Simulation summary

CsCl-type potassium chloride / DFT-PBEsol / volume per atom: 26.2 A^3/atom; vs expt.: KCl (Fm-3m): volume = 31.08 Å³/atom (298 K, diffraction)
cubic perovskite cesium calcium fluoride, at 2 GPa / PET-OMat-S (machine-learned potential) / volume per atom: 18.5 A^3/atom
Sn in Cmce / DFT-PBE / volume per atom: 31.7 A^3/atom; vs expt.: Sn (I41/amd): volume = 27.06 Å³/atom (298 K, diffraction)
gallium phosphide, -0.5% biaxial strain in the (001) plane / GFN1-xTB (tight binding) / volume per atom: 22.4 A^3/atom; vs expt.: unstrained GaP (F-43m): volume = 20.24 Å³/atom (diffraction)
hcp Hf in P63/mmc / DFT-r2SCAN / volume per atom: 22.3 A^3/atom; vs expt.: volume = 22.38 Å³/atom (diffraction)
TaW3 in Cmmm / PET-OMAD-S (machine-learned potential) / volume per atom: 16.1 A^3/atom
HfSiC2 in P-4m2, -3% uniaxial strain along [100] / DFT-PBEsol / volume per atom: 12.7 A^3/atom
AgCu$_2$Sb in P$\bar{6}$m2, #187 / DFT-PBEsol / volume per atom: 17.3 A^3/atom
aluminum, at 2.5 GPa / DFT-r2SCAN / volume per atom: 15.5 A^3/atom; vs expt.: Al (Fm-3m) at ambient pressure: volume = 16.60 Å³/atom (diffraction)
IrCuAl in P3m1, #156 / AM05 / volume per atom: 13.4 A^3/atom
tetragonal barium molybdate, at 3 GPa / DFT-PBEsol / volume per atom: 15.6 A^3/atom; vs expt.: BaMoO4 (I41/a) at ambient pressure: volume = 16.67 Å³/atom (298 K, diffraction)
tetragonal barium peroxide in I4/mmm, #139 / DFT-PBEsol / volume per atom: 16.0 A^3/atom; vs expt.: volume = 16.52 Å³/atom (diffraction)
L21 TaNi$_2$Ga / DFT (LDA) / volume per atom: 12.5 A^3/atom; vs expt.: volume = 13.05 Å³/atom (diffraction)
CaMgGe in F-43m / PET-OMAD-S (machine-learned potential) / volume per atom: 25.3 A^3/atom
CdCuSi in P6$_3$/mmc, #194 / PET-MAD-S 1.6 (machine-learned potential) / volume per atom: 17.0 A^3/atom
rock-salt lead selenide / PET-OMAD-S (machine-learned potential) / volume per atom: 28.4 A^3/atom; vs expt.: volume = 28.71 Å³/atom (diffraction)
magnesium oxide, -0.5% biaxial strain in the (001) plane / vdW-DF-cx / volume per atom: 9.6 A^3/atom; vs expt.: unstrained MgO (Fm-3m): volume = 9.34 Å³/atom (diffraction)
Y4P3S in Pm-3m / PET-OMAD-S (machine-learned potential) / volume per atom: 21.6 A^3/atom
BSb in F-43m / PET-MAD-S 1.6 (machine-learned potential) / volume per atom: 18.1 A^3/atom
lithium antimonide in Fm$\bar{3}$m, #225 / DFT-PBE / volume per atom: 17.7 A^3/atom; vs expt.: volume = 17.64 Å³/atom (diffraction)
ordered Mg$_{0.5}$Zn$_{0.5}$O in R$\bar{3}$m, #166, -1.6% uniaxial strain along [1-100] / DFT (LDA) / volume per atom: 9.1 A^3/atom
rock-salt sodium bromide in Fm$\bar{3}$m, #225, at 1 GPa / DFT (LDA) / volume per atom: 23.6 A^3/atom; vs expt.: NaBr (Fm-3m) at ambient pressure: volume = 26.65 Å³/atom (305 K, diffraction)
ZrPtGe in F-43m, -2% biaxial strain in the (111) plane / DFT-PBEsol / volume per atom: 18.7 A^3/atom; vs expt.: unstrained ZrPtGe (Pnma): volume = 16.91 Å³/atom (295 K, diffraction)
zinc-blende beryllium telluride / DFT-PBEsol / volume per atom: 22.1 A^3/atom
L12 ScAl3 in Pm-3m, at 2.5 GPa / DFT-PBEsol / volume per atom: 16.4 A^3/atom
potassium tetrabromoplatinate(II) in P4/mmm, #123 / DFT (LDA) / volume per atom: 29.9 A^3/atom
CsCl-type TiRu, +2% biaxial strain in the (110) plane / DFT-PBE / volume per atom: 15.0 A^3/atom; vs expt.: unstrained TiRu (Pm-3m): volume = 14.42 Å³/atom (diffraction)
tetragonal dichromium boride / DFT-PBEsol / volume per atom: 9.1 A^3/atom; vs expt.: volume = 9.67 Å³/atom (diffraction)
AlBNP in P3m1, #156, -1% uniaxial strain along [11-20] / DFT-PBE / volume per atom: 11.5 A^3/atom
Lu3PbC in Pm-3m / rev-vdW-DF2 / volume per atom: 21.4 A^3/atom
rhombohedral Sb in R-3m / DFT (LDA) / volume per atom: 28.9 A^3/atom; vs expt.: volume = 30.14 Å³/atom (diffraction)
RuCuTi$_2$ in P4/mmm, #123 / PET-OMAD-S (machine-learned potential) / volume per atom: 14.1 A^3/atom